DFT results

formula, symmetry, case, method, remark, result, experimental value
InAl5P6, C222, -2.25% biaxial strain in the (001) plane, LDA, -, average electron effective mass 0.34 m_e, -
Sn3PbO8, #6, "ε_biax = +2% in the (001) plane, all other strains zero", MACE-MPA-0 (machine-learned potential), doubtful: it relaxed to a cell whose proportions differ from the given one's by over 8%, energy relative to the unstrained structure 7.460 meV/atom; direction-averaged in-plane stress σip (positive for tension) 4.311 GPa, -
PdNi3B2, Fmm2, +1% uniaxial strain along [100], BEEF-vdW, -, density of states within about 0.2 eV of the Fermi energy 0.584 states/eV per atom; energy relative to the unstrained structure 0.605 meV/atom; tension-positive uniaxial stress 2.164 GPa, -
HfZr2Cu, #123, -, PET-OMat-S (machine-learned potential), -, atomic volume 20 Å3/atom, -
FrRb2Ag3Sb2, #166, -, PET-MAD-S 1.6 (machine-learned potential), -, lowest q = 0 optical phonon frequency ν_opt (minus sign if imaginary) 31.81 1/cm, -
Ba6ZrO8, #225, +4.5% [110]/[001] shear strain, WC, -, computed direct band gap 2.515 eV, -
Fe5Sn, #123, -, HSE06, -, E_f 0.1 eV atom⁻¹, -
CsOsBr6, #166, pressure: 4 GPa, rSCAN, -, largest on-site spin moment 1.997 μ_B, -
Ti3GeO, #221, lattice parameters set to Ti3PbO values, SevenNet-0 (machine-learned potential), -, bulk modulus B0 95 GPa, -
ReNb2WSe8, #25, -, rVV10, -, density of states within about 0.4 eV of the Fermi energy 0.320 states/eV per atom, -
Sr2Sc2O5, #123, "-3% strain along the [100] axis, no transverse cell relaxation", DD-RSH-CAM, -, computed direct band gap 4.885 eV, -
VMoN2, #25, -, PET-MAD-S 1.6 (machine-learned potential), -, bulk modulus B0 288 GPa, -
beta-MnO2, P42/mnm, -, MS2, -, largest on-site spin moment 2.576 μ_B, ordered moment 2.34 μB (for Mn)
W4ReMo3Sn4, #38, (100) plane strained biaxially by +1.5%, r²SCAN+SOC, -, density of states within about 0.4 eV of the Fermi energy 0.405 states/eV per atom, -
AlGa3O6, #146, -, LDA, -, directionally averaged hole effective mass (harmonic mean) 1.439 m_e, -
Ta4VWMn2, #123, (001) plane strained biaxially by +1%, PBEsol, -, density of states within about 0.2 eV of the Fermi energy 0.672 states/eV per atom; energy relative to the unstrained structure 3.876 meV/atom; direction-averaged in-plane stress σip (positive for tension) 4.177 GPa, -
BaBi2O6, #15, -, PBEsol, doubtful: it relaxed to a cell whose proportions differ from the given one's by over 8%, computed bandgap 1.2 eV, BaBi2O6 (P-31m): optical gap 2.6 eV (diffuse reflectance)
C14H12N2O4, #2, (001) plane strained biaxially by -1.6%, HSE06+D3, -, d_max from O to its first coordination shell 1.227 angstrom; (001) out-of-plane strain 2.680 %, -
La3RhTe2, #139, -, TM, -, density of states within about 0.2 eV of the Fermi energy 0.803 states/eV per atom, -
CBrN, #44, -, rev-vdW-DF2, -, directionally averaged hole effective mass (harmonic mean) 1.446 m_e, -
Mo10Si6C, #162, -, PET-OMat-S (machine-learned potential), -, elastic stiffness coefficient c44 97.45 GPa; νH 0.297; polycrystalline longitudinal sound velocity 6.873 km s⁻¹; polycrystalline shear wave velocity 3.692 km s⁻¹; θD from elastic constants 510.0 K, -
MgCd3SeTe3, #156, (0001) plane strained biaxially by -1.2%, HSE06, -, strong-absorption onset (α = 10 μm⁻¹) 3.214 eV; 589 nm reflectivity 20.03 %; real refractive index (589 nm) 2.615; extinction coefficient at 589 nm 0.105; real refractive index (193 nm) 2.107; extinction coefficient at 193 nm 2.198, -
C14H12N2S4, #2, pressure: 2 GPa, HSE06+D3, -, lattice parameter a 4.189 angstrom; lattice parameter b 8.689 angstrom; unit-cell edge length c 9.313 angstrom; D_calc 1.719 g/cm3; avg. NN distance rNN 1.195 angstrom, -
Mn2Cu3Ge, P63/mmc, -, PBEsol, not the ground state, 589 nm reflectivity 59.85 %; real refractive index (589 nm) 2.622; extinction coefficient at 589 nm 3.606; real refractive index (193 nm) 1.441; extinction coefficient at 193 nm 1.982, -